Computed values

When L12 FeNi$_3$ (#221) is calculated with r2SCAN, the magnetic moment is 1.32 μ_B/atom. Experiment gives it a saturation moment per atom of 1.22 μB (single crystal, 300 K, atomically ordered, volume magnetization).
When a two-dimensional crystal of GST-124 is calculated with HSEsol, the EA is 4.25 eV.
When InGa2YN4 (P3m1) is calculated with r2SCAN, the CBM effective mass is 0.15 m_e.
When Ga$_6$NP$_5$ (#21) is calculated with SevenNet-0 (machine-learned potential), the formation energy from the elements is -0.32 eV per atom.
When rutile tin(IV) oxide (#136) ([100] axis strained uniaxially by -1.5%) is calculated with rigid-ion Morse (force field) (remark: without LO-TO splitting), the ω$_{max}$(Γ) is 864 1/cm. Experiment gives unstrained SnO2 (rutile, P42/mnm) a highest zone-centre phonon of 779.2 cm⁻¹ (powder, Raman).
When Pt2NiCd (C2/m) is calculated with LDA, the minimum first-shell distance around Pt is 2.630 Å and the longest Pt–neighbour distance in the first coordination sphere is 2.812 Å.
We ran PBE on WC-type molybdenum monophosphide ((0001)-plane biaxial strain: +2%, cell clamped out of plane) and found that its mean distance to the closest neighbouring atom is 2.490 Å, its minimum first-shell distance around Mo is 2.490 Å and its longest Mo–neighbour distance in the first coordination sphere is 2.490 Å.
We ran SCAN on CN$_2$Nb$_2$Ta (#187) (remark: doubtful: it includes the strain energy of another functional's geometry) and found that its formation energy from the elements is -0.99 eV per atom.
We ran PBE on TiNbGe2Si2 (C2) (remark: doubtful: it includes the strain energy of another functional's geometry) and found that its formation energy from the elements is -0.41 eV per atom.
When Cr3MoN2 (Imm2) is calculated with PBE, the calculated bandgap energy is 0.00 eV.
When MgCd2S3 (Immm) is calculated with LAK, the calculated bandgap energy is 1.61 eV.
We ran WC on Al$_3$CoNiRh (#156) (using the IrRhNiAl$_3$ cell parameters) and found that its magnetic moment is 0.13 μ_B/atom.